compound & space group & case & experimental value & theory & remark & result \\
\hline
Bi$_2$GePb & R3m & - & - & DFT (LDA) & - & N(E) within ~0.2 eV of E$_F$ 0.500 states/eV per atom; Fermi velocity averaged over the Fermi surface 7.377 10⁵ m/s \\
Mn2CoFe & P4/mmm & - & - & MEAM (force field) & - & lowest Γ-point phonon frequency excluding acoustic modes (imaginary reported as negative) 174.5 cm-1 \\
Co$_3$La$_2$ & Cmce & - & a = 4.853, b = 10.35, c = 7.801 Å (on the paper's own axes) & DFT-PBE & - & cell parameter a 4.770 angstrom; unit-cell parameter b 10.31 angstrom; lattice constant c 7.806 angstrom; density 7.866 g/cc; ⟨d$_{NN}$⟩ 2.617 angstrom; minimum first-shell distance around Co 2.385 angstrom \\
C$_2$PbSi & P$\bar{6}$m2 & - & - & r²SCAN+rVV10 & doubtful: two programs disagree under rev-vdW-DF2 & lattice constant c 7.043 angstrom \\
Al$_2$O$_6$SrZr & R32 & - & - & DFT-PBEsol & - & calculated direct band gap 3.604 eV \\
GaN$_3$ScY & P3m1 & - & - & DFT-PBEsol & - & atomic volume 11.6 A^3/atom \\
CuN$_2$Pb$_2$ & I4/mmm & - & - & DFT (LDA) & doubtful & N(E) within ~0.2 eV of E$_F$ 0.324 states/eV per atom \\
N$_2$SrZr & R$\bar{3}$m & -0.8% biaxial strain in the (0001) plane & - & BLYP & without LO-TO splitting & ω$_{max}$(Γ) 577 cm-1 \\
MgNiFe4O8 & R3m & -0.8% biaxial strain in the (0001) plane & - & rigid-ion Morse (force field) & not the ground state & atomic volume 10.0 A^3/atom \\
C$_2$TaW & P4/mmm & - & - & DFT-r2SCAN & - & atomic volume 10.8 A^3/atom \\
GaIn$_2$O$_6$Sc & R3 & - & - & DFT-PBEsol & - & average electron effective mass 0.27 m_0 \\
MgO$_4$Sn$_3$ & P4mm & at 4 GPa & - & DFT (LDA) & - & calculated band gap 0.46 eV \\
S$_2$Se$_2$VZr & P$\bar{3}$m1 & +3% biaxial strain in the (0001) plane & - & PBE+D3(BJ) & - & N(E) within ~0.2 eV of E$_F$ 0.521 states/eV per atom; spin polarisation near the Fermi level 77.25 %; maximum local spin moment 1.290 Bohr magnetons; ΔE vs. the undeformed cell 13.97 meV per atom; mean in-plane stress σ$_∥$ (positive = tensile) 3.471 GPa \\
ordered Mg$_{0.25}$Zn$_{0.75}$O & Pmm2 & - & - & DFT-PBE & - & energy relative to the I$\bar{4}$2m ordering 1.146 meV per atom \\
AgAlPtRu & F$\bar{4}$3m & - & - & DFT-r2SCAN & - & N(E) within ~0.4 eV of E$_F$ 0.785 states/eV per atom \\
GaIn$_2$O$_6$Y & R3 & - & - & vdW-DF-cx & - & average electron effective mass 0.26 m_0 \\
FK & Fm$\bar{3}$m & - & density 2.48 g/cm³ (NaCl type, 293 K), a = 5.33 Å & DFT-PBEsol & - & density 2.593 g/cc; ⟨d$_{NN}$⟩ 2.650 angstrom; cell parameter a 5.299 angstrom; average distance from the F site to its 6 nearest neighbors 2.650 angstrom \\
ClCo$_2$P & R3m & - & - & DFT (LDA) & doubtful: it relaxed to a cell whose proportions differ from the given one's by over 8% & magnetization M 0.30 Bohr magnetons per atom \\
CNSi$_2$ & R$\bar{3}$m & - & - & DFT-r2SCAN & - & N(E) within ~0.2 eV of E$_F$ 0.146 states/eV per atom \\
Ag$_2$MgS$_4$Si & Aem2 & - & - & optB88-vdW & - & average electron effective mass 0.22 m_0 \\
O$_5$RbV$_2$ & Pmmn & - & - & MACE-MPA-0 (machine-learned potential) & - & lowest Γ-point phonon frequency excluding acoustic modes (imaginary reported as negative) 52.95 cm-1 \\
Ni$_2$O$_7$Rb$_2$Si$_2$ & P$\bar{3}$1m & - & - & PBE+U & - & magnetization M 0.00 Bohr magnetons per atom \\
F$_6$InY & P4/mmm & -0.75% biaxial strain in the (110) plane & - & r²SCAN+SOC & doubtful & m$_h$* (harmonic average over directions) 3.537 m_0 \\
BiCoS$_3$ & P4mm & -1% uniaxial strain along [001] & - & DFT-PBEsol & doubtful & ΔE vs. the undeformed cell 0.109 meV per atom \\
NaNO2 & Imm2 & -1% uniaxial strain along [010] & unstrained NaNO2 (Imm2): volume 13.92 Å³/atom (diffraction) & PBE+D3 & - & atomic volume 13.5 A^3/atom \\
CuOSSr & Pm & - & - & DFT (LDA) & - & ΔH$_f$ -1.51 eV per atom \\
Cd3SSeTe & P3m1 & - & - & SevenNet-0 (machine-learned potential) & - & bulk elastic modulus 41 GPa \\
MoO$_4$Ta & - & isolated sheet, -0.75% biaxial strain in its plane & - & DFT-r2SCAN & - & vacuum work function 7.54 eV \\
Sc2In2GaN5 & R3m & +1.5% biaxial strain in the (0001) plane, other dimensions held & - & PET-OMat-S+D3(BJ) (machine-learned potential) & - & ΔE vs. the undeformed cell 7.514 meV per atom; mean in-plane stress σ$_∥$ (positive = tensile) 6.685 GPa \\
PtSiW & Pnma & - & - & PET-OMat-S (machine-learned potential) & without LO-TO splitting & ω$_{max}$(Γ) 426 cm-1 \\
GaInS$_6$Sc$_2$ & R3 & - & - & MACE-MPA-0 (machine-learned potential) & - & atomic volume 20.9 A^3/atom \\
Pb$_2$SeTe$_2$Zn & I4mm & on the lattice of Pb2CdSeTe2 & - & DFT-PBE & doubtful & N(E) within ~0.2 eV of E$_F$ 0.098 states/eV per atom \\